Computed values

Calculations on Ba(O₂)₂ (C2) with DFT (r2SCAN) yield a magnetic moment of 0.00 μB/atom.
Calculations on Sr₆GaAl₂ (Immm) with DFT (r2SCAN) yield a magnetic moment of 0.16 μB/atom.
Calculations on ZnCr2O6 (C2/m) with r²SCAN+U yield a magnetic moment of 0.00 μB/atom.
Calculations on RbV₂Br₆ (C2/m) with r²SCAN+U+rVV10 yield a magnetic moment of 0.56 μB/atom.
Calculations on Ti5VSb2 (P-4m2) with DFT (r2SCAN) yield a magnetic moment of 0.00 μB/atom.
Calculations on Y₃PtZn₃ (Imm2) with DFT (r2SCAN) yield a magnetic moment of 0.06 μB/atom.
With DFT (r2SCAN), we obtain for Y₄CoZn₃ (P4/mmm) a magnetic moment of 0.00 μB/atom.
Calculations on TlAgPu₂Cl₈ (P2/m) with r²SCAN+rVV10 yield a magnetic moment of 0.00 μB/atom.
Calculations on Sr5Ga2As (I4/mcm) with DFT (r2SCAN) yield a magnetic moment of 0.29 μB/atom.
With DFT (r2SCAN), we obtain for CsAgInF₆ (Imma) a magnetic moment of 0.00 μB/atom.
Calculations on La₁₂Fe₆In (Im-3) with DFT (r2SCAN) yield a magnetic moment of 0.00 μB/atom.
Calculations on MgCr₂S₄ (Fd-3m) with DFT (r2SCAN) yield a magnetic moment of 0.86 μB/atom.
With DFT (r2SCAN), we obtain for VNi₆Ge (P4/mmm) a magnetic moment of 0.03 μB/atom.
Calculations on LaYGaSn (Amm2) with DFT (r2SCAN) yield a magnetic moment of 0.00 μB/atom.
Calculations on Nb₃Mn₈Zn (Cm) with DFT (r2SCAN) yield a magnetic moment of 0.00 μB/atom.
With r²SCAN+rVV10, we obtain for Tl₃Sc₂UTe₆ (C2/m) a magnetic moment of 0.00 μB/atom.
Calculations on Bi₂NiMnO₆ (R3) with r²SCAN+U yield a magnetic moment of 0.50 μB/atom. Experiment gives Bi2NiMnO6 (monoclinic rock-salt ordered double perovskite, C2) a saturation moment per atom of 0.41 μB (ceramic, 5 K, SQUID magnetometry).
With DFT (r2SCAN), we obtain for Cu3Mo2O10 (P21/c) a magnetic moment of 0.07 μB/atom.
Calculations on KTl₂SnBr₆ (P2₁/c) with r²SCAN+rVV10 yield a magnetic moment of 0.00 μB/atom.
With r²SCAN+U, we obtain for NaUBr₅ (C2/c) a magnetic moment of 0.00 μB/atom.
With r²SCAN+rVV10, we obtain for Y6IrBr10 (P-1) a magnetic moment of 0.06 μB/atom.
With DFT (r2SCAN), we obtain for YTiCo2 (P4/mmm) a magnetic moment of 0.00 μB/atom.
With r²SCAN+U, we obtain for Ba₃Fe₂InO₈ (P-3m1) a magnetic moment of 0.00 μB/atom.
Calculations on Na₃NiSiO₄(CO₃) (P2₁/m) with r²SCAN+U yield a magnetic moment of 0.08 μB/atom.